tetragonal V$_{2}$MoAu (P4/mmm, #123), neutral vanadium-on-molybdenum antisite defect, 32-atom simulation cell
functional: HSE06 hybrid DFT
D(E) averaged from about 0.4 eV below to about 0.4 eV above E$_{F}$: 0.812 states/eV per atom

SnGe4Si9 (R3m), neutral Ge vacancy (next to 1 Ge and 3 Si), 42-atom cell
functional: r2SCAN meta-GGA
average displacement of first-nearest-neighbor atoms away from the defect site: -0.609 Å
maximum host-atom displacement Δr$_{max}$: 2.285 Å

V2Pt9Au (P4/mmm), neutral Pt vacancy (site 3 of 4), 24-atom cell
functional: DFT (PBEsol)
average displacement of first-nearest-neighbor atoms away from the defect site: -0.057 Å
maximum host-atom displacement Δr$_{max}$: 0.101 Å

tetragonal TiIr$_{2}$Ga (I4/mmm, #139)
functional: WC
calculated bandgap: 0.0 eV

Sr2Ag2ZrS5 (C2/m)
functional: TASK
hole effective mass (harmonic mean over directions): 0.643 m0

TbTi2Ga4 (I4/mmm), (101) face, 4.2 Å slab
functional: r2SCAN meta-GGA
D(E) averaged from about 0.2 eV below to about 0.2 eV above E$_{F}$: 0.815 states/eV per atom
spin polarisation in the vicinity of the Fermi level: -8.02 %
largest atomic spin magnetic moment: 6.060 μ_B

tetragonal GdNi$_{4}$As$_{2}$(100) surface (P4$_{2}$/mnm, #136), 14.4 Å thick layer
functional: DFT (PBEsol)
vacuum work function: 4.6 eV

monoclinic Y$_{3}$CoTe(110) surface (P2$_{1}$/m, #11), 13.8 Å thick layer
functional: r2SCAN meta-GGA
remark: doubtful: it includes the strain energy of another functional's geometry
specific surface energy: 1.2 J m⁻²

monoclinic ordered PtSSe$_{0.5}$Te$_{0.5}$ (Cm, #8), neutral selenium vacancy defect (site 1 of 2), 36-atom cell, μ$_{i}$ = μ$_{i}$(pure element)
functional: HSE06+D3(BJ)
remark: doubtful: it includes the strain energy of another functional's geometry
defect formation energy: 2.5 eV

trigonal Pd$_{2}$SbTe$_{3}$ (P$\bar{3}$, #147), niobium-on-antimony substitution, on 1 of 6 sublattice sites
functional: MS-PBEl
D(E) averaged from about 0.4 eV below to about 0.4 eV above E$_{F}$: 0.511 states/eV per atom

cubic HfTiFeIr (F$\bar{4}$3m, #216)
functional: DFT (PBEsol)
D(E) averaged from about 0.4 eV below to about 0.4 eV above E$_{F}$: 0.650 states/eV per atom
spin polarisation in the vicinity of the Fermi level: 39.95 %
largest atomic spin magnetic moment: 1.291 μ_B

TaRuSi (Pnma), (010) surface, 5.8 Å film
functional: DFT (PBEsol)
specific surface energy: 3.1 J m⁻²

orthorhombic ZrIrGe (Pnma, #62)
functional: DFT (PBEsol)
enthalpy of formation: -0.9 eV per atom

tetragonal NbRu$_{3}$Ge$_{2}$(110) surface (P4/mmm, #123), 10.6 Å thick layer
functional: r2SCAN meta-GGA
vacuum work function: 4.4 eV

WSTe (R3m), sheet, 2 layers
functional: r2SCAN+D3(BJ)
remark: doubtful
ionization energy: 3.6 eV

orthorhombic YVO$_{3}$(100) surface, 11.2 Å thick layer
functional: r2SCAN meta-GGA
specific surface energy: 1.5 J m⁻²

orthorhombic ordered Mg$_{0.125}$Zn$_{0.875}$Se$_{0.125}$Te$_{0.875}$ (Pmm2, #25)
functional: optPBE-vdW
average volume per atom: 30 Å^3/atom

monoclinic Cu$_{2}$ZnSiS$_{3}$Te(010) surface (Cm, #8), 7.5 Å thick layer
functional: HSE06 hybrid DFT
electron affinity χ: 3.4 eV

titanium orthosilicate, (010) film, with a thickness of about 9 Å, orientation given in the ordered crystal's own axes
functional: DFT (PBEsol)
ionization energy: 7.7 eV

hexagonal TiNbGaC (P6$_{3}$mc, #186), aluminum-on-gallium substitution, with 25% aluminum
functional: r2SCAN meta-GGA
cell length a: 3.080 Å
lattice parameter c: 13.64 Å
avg. dopant–NN distance (12 neighbors): 2.977 Å
change in cell volume per atom: 0.377 %

PtPd3Se8 (C2/m), neutral Se interstitial, 36-atom cell, from the pure elements
functional: HSE06 hybrid DFT
remark: doubtful: it includes the strain energy of another functional's geometry
defect formation energy: 2.2 eV

cubic CsNa$_{2}$Bi(110) surface (Fm$\bar{3}$m, #225), 11.5 Å thick layer
functional: DFT-LDA
remark: doubtful: the cells may differ in a second way, such as a distortion that only some of them made, so their differences needn't come from the stated change
specific surface energy: 0.2 J m⁻²

rhombohedral Hf$_{6}$AlN(11$\bar{2}$0) surface (R$\bar{3}$, #148), 4.1 Å thick layer
functional: DFT (PBEsol)
vacuum work function: 3.6 eV

tetragonal BaMgBiF (P4/nmm, #129)
functional: HSE06 hybrid DFT
calculated bandgap: 1.5 eV
measured: band gap 0.9 eV (LaOAgS-type (1111) tetragonal, powder, diffuse reflectance)